Simulation summary

Calculations on N (C2/c) (+2% uniaxial deformation along [001], cell otherwise fixed) with rev-vdW-DF2 yield a computed direct band gap of 7.360 eV. When N2 (Pa-3) is measured, the optical gap is 8.5 eV (film, 6 K, VUV absorption).